Simulation summary

compound, symmetry, functional, theoretical Eg^dir [eV], measured
orthorhombic LiCdSb, Pnma, HSE06, 0.48, -
rhombohedral NaVO3, R3c, HSE06, 3.63, "NaVO3 (C2/c): band gap = 3.1 eV (powder, 295 K, diffuse reflectance)"